Simulation summary

CaMg$_2$Sb$_2$ (P$\bar{3}$m1, No. 164), on the lattice of CaMg2Bi2 / HSE06@PBE / calculated smallest direct gap 1.934 eV
TeMoO$_6$ (P4mm, No. 99) / PBEsol0 / calculated smallest direct gap 3.356 eV
BiTeBr (bismuth telluride bromide) (P6$_3$mc, No. 186) / HSEsol / calculated smallest direct gap 1.649 eV [measured: BiTeBr (P3m1): smallest direct gap 0.5 eV (295 K, absorption edge)]
rock-salt strontium selenide (Fm$\bar{3}$m, No. 225) / rSCAN / calculated smallest direct gap 3.234 eV [measured: smallest direct gap 4.47 eV (single crystal, optical spectra)]
Li$_6$Hf$_2$O$_7$ (C2/c, No. 15) / r2SCAN+rVV10 / calculated smallest direct gap 4.663 eV
InBAlN$_3$ (P2$_1$, No. 4) / RPBE / calculated smallest direct gap 2.591 eV
V$_2$O$_5$ (vanadium(V) oxide) (P$\bar{1}$, No. 2) / r2SCAN+rVV10 / calculated smallest direct gap 2.208 eV [measured: V2O5 (Pmmn): smallest direct gap 2.3 eV (powder, diffuse reflectance)]
4H-ZnS (P63mc), started as P63mc (form 2) / rev-vdW-DF2 / calculated smallest direct gap 1.877 eV [measured: band gap 3.85 eV (4H)]
RbKAs$_2$F$_{12}$ (P$\bar{1}$, No. 2), +1.6% biaxial strain in the (001) plane, other dimensions held / HSE06@PBE / calculated smallest direct gap 7.758 eV
InGa$_2$B$_2$N$_5$ (I$\bar{4}$m2, No. 119) / PBEsol / calculated smallest direct gap 1.634 eV
TaN (tantalum mononitride) (I4$_1$md, No. 109) / PBEsol0 / calculated smallest direct gap 1.887 eV
HfZrO4 (P-4m2), +2.4% biaxial strain in the (100) plane, other dimensions held / PBEsol / calculated smallest direct gap 4.199 eV
CdZnBr$_2$I$_2$ (Pmm2, No. 25) / GW (G0W0@LDA) / calculated smallest direct gap 3.526 eV
TaVO$_5$ (Pmn2$_1$, No. 31), +1.6% biaxial strain in the (010) plane / r2SCAN+D3(BJ) / calculated smallest direct gap 2.090 eV
tetragonal zinc phosphide, +1.6% biaxial strain in the (001) plane / PBE / calculated smallest direct gap 0.213 eV [measured: unstrained Zn3P2 (P42/nmc): band gap 1.5 eV]
GaAsP2S6 (P21), on the lattice of GaAsP2Se6 / HSE06@PBE / calculated smallest direct gap 1.925 eV
MgZn$_2$Se$_3$ (P3m1, No. 156) / r2SCAN0 / calculated smallest direct gap 3.511 eV
CdMg3S2Se2 (Cmm2) / AM05 / calculated smallest direct gap 2.302 eV
In$_2$ScN$_3$ (Cmc2$_1$, No. 36) / r2SCAN / calculated smallest direct gap 1.962 eV
ordered WSe$_{0.5}$Te$_{1.5}$ (P$\bar{3}$m1, No. 164), at 4 GPa / PBE+D3(BJ) / calculated smallest direct gap 0.857 eV
LiAlF4 (Cmmm) / PBE+D4 / calculated smallest direct gap 7.580 eV
Cd3Zn2S3Se2 (Cm) / MS2 / calculated smallest direct gap 1.382 eV
GaAl$_3$B$_2$As$_6$ (Cm, No. 8), -1.5% biaxial strain in the (001) plane, other dimensions held / rSCAN / calculated smallest direct gap 0.612 eV
h-BN (P63/mmc), +2% biaxial strain in the (0001) plane / GW (G0W0@LDA) / calculated smallest direct gap 4.763 eV [measured: BN (hexagonal (h-BN), P63/mmc): smallest direct gap 6.45 eV (film, doped, 300 K, photocurrent excitation spectroscopy)]
ordered Sn$_{0.25}$Ge$_{0.375}$Si$_{0.375}$ (Cm, No. 8), +2% uniaxial strain along [100] / HSE06@PBE / calculated smallest direct gap 0.757 eV
Na$_6$PBi (R$\bar{3}$m, No. 166), +2.4% biaxial strain in the (0001) plane / HSE06 / calculated smallest direct gap 0.404 eV
ordered Cd$_{0.5}$Mg$_{0.5}$Te (P3m1, No. 156), +1.6% biaxial strain in the (0001) plane / HSE06@PBE / calculated smallest direct gap 1.996 eV
PbCdSeTe (R3m, No. 160), +3% uniaxial strain along [11-20], other dimensions held / HSE06 / calculated smallest direct gap 1.324 eV
GaAlBN$_3$ (C222$_1$, No. 20) / HSE06@PBE / calculated smallest direct gap 4.706 eV
CaPbTe$_2$ (P4/mmm, No. 123), +2.4% biaxial strain in the (001) plane / PBE / calculated smallest direct gap 1.074 eV
cubic double perovskite Sr$_2$AlSbO$_6$ / GW (G0W0@PBE) / calculated smallest direct gap 4.310 eV
Mg4CGe (P4/mmm) / PBE0 / calculated smallest direct gap 0.807 eV